| compound | space group | system | method | remark | result | experiment |
|---|---|---|---|---|---|---|
| yttrium aluminum vanadium oxide (Y₂AlVO₇) | Cm, monoclinic | in the Y₂GaVO₇ lattice | DFT (PBEsol) | - | mean distance to the nearest neighbour 1.830 Å; mean distance from the Al site to its 4 nearest neighbours 1.794 Å | - |
| GeSi₂ | P3m1, trigonal | -0.8% biaxial strain parallel to (112̄0) | GFN1-xTB (tight binding) | - | volume 22.5 Å³ per atom | - |
| molybdenum boride (MoB₂) | P6₃/mmc, hexagonal | - | MACE-MPA-0 (machine-learned potential) | - | volume 9.3 Å³ per atom | MoB2 (P6/mmm): volume 8.36 Å³/atom (diffraction) |
| indium gallium arsenide (InGa₄As₅) | Imm2, orthorhombic | - | GFN1-xTB (tight binding) | - | bulk modulus 59 GPa | - |
| HgMgSeTe | R3m | - | PET-MAD-S 1.6 (machine-learned potential) | - | shear modulus (Hill average) 14.52 GPa; Young's modulus (Hill average) 39.04 GPa; elastic constant C11 65.40 GPa; elastic constant C12 33.07 GPa; elastic constant C13 27.59 GPa; elastic constant C33 68.42 GPa | - |
| TiOSe | F4̄3m, cubic | in the ZrOSe lattice | MACE-MPA-0 (machine-learned potential) | without LO-TO splitting | highest zone-center phonon frequency 233 cm⁻¹ | - |
| 4H-SiC | - | +1% biaxial strain parallel to (0001) | Tersoff (force field) | - | energy relative to the unstrained cell 3.753 meV/atom; mean in-plane stress, positive in tension 5.848 GPa | - |
| intermetallic RhAl₃ | P4/mmm, tetragonal | - | DFT (r2SCAN) | - | lowest optical phonon at the zone centre (negative if imaginary) 121.1 cm⁻¹ | - |
| anatase (TiO₂) | - | - | mBJ | - | mean electron effective mass 0.84 electron masses | electron mass 1 m_e (anatase, single crystal) |
| B1 YBi | - | - | DFT (PBEsol) | - | density of states within about 0.2 eV of the Fermi level 0.153 states/eV per atom; mean Fermi velocity 7.386 10⁵ m/s; shear modulus (Hill average) 33.73 GPa; Young's modulus (Hill average) 85.14 GPa; elastic constant C11 146.8 GPa; elastic constant C12 16.08 GPa | - |
| cesium silver thallium chloride (Cs₂AgTlCl₆) | P4/mmm, tetragonal | - | WC | doubtful: it includes the strain energy of another functional's geometry | formation energy -1.26 eV per atom | - |
| alpha-Ti | - | - | rev-vdW-DF2 | - | density of states within about 0.2 eV of the Fermi level 1.031 states/eV per atom; mean Fermi velocity 2.628 10⁵ m/s | - |
| MgCuO2 | Pm | - | PBE+U | - | largest spin moment on one atom 0.796 μB | - |
| intermetallic LiAg₂Sn | Fm3̄m, cubic | in the LiPd₂Sn lattice | DFT (PBEsol) | - | density of states within about 0.2 eV of the Fermi level 0.204 states/eV per atom; mean Fermi velocity 13.09 10⁵ m/s; shear modulus (Hill average) 30.33 GPa; Young's modulus (Hill average) 85.18 GPa; elastic constant C11 158.8 GPa; elastic constant C12 143.3 GPa | - |
| Hf2V | P-3m1 | +1% biaxial strain in the (0001) plane | DFT (PBE) | - | theoretical band gap 0.00 eV | - |
| intermetallic La₂PtAlPb₂ | Imm2, orthorhombic | - | DFT (PBE) | without LO-TO splitting | highest zone-center phonon frequency 296 cm⁻¹ | - |
| rock-salt LaSe | - | - | PET-OMAD-S (machine-learned potential) | - | bulk modulus 86 GPa | bulk modulus 74 GPa |
| TiSn₂GeO₈ | P1̄, triclinic | - | hybrid DFT (HSE06) | - | theoretical band gap 3.59 eV | - |
| intermetallic Co₂PtNi | Cmmm, orthorhombic | in the Co₂PtPd lattice | DFT (PBE) | - | net magnetic moment 1.19 μB per atom | - |
| HgZnSTe | P4̄m2, tetragonal | - | DFT (PBE) | - | bulk modulus 46 GPa | - |
| Ge3Si3N8 | Pm | - | PW91 | doubtful: it includes the strain energy of another functional's geometry | formation energy -0.60 eV per atom | - |
| NaCl-type SnSe | - | +1.6% biaxial strain parallel to (001) | DFT (PBEsol) | - | density 6.091 g/cm³; mean distance to the nearest neighbour 2.962 Å; shortest distance from Sn to its first shell of neighbours 2.962 Å; longest distance from Sn to its first shell of neighbours 3.016 Å; strain normal to the (001) plane -0.242 % | unstrained SnSe (orthorhombic, Pnma): density 6.18 g/cm³ |
| manganese platinum silicide (MnPt₆Si) | P4/mmm, tetragonal | - | RPBE | not the ground state; doubtful | largest spin moment on one atom 3.789 μB | - |
| zinc-blende AlP | F4̄3m, cubic | - | DFT (PBE) | - | lattice constant a 5.508 Å; density 2.304 g/cm³; mean distance to the nearest neighbour 2.385 Å | a = 5.463 Å, density 2.4 g/cm³ (cubic, 300 K) |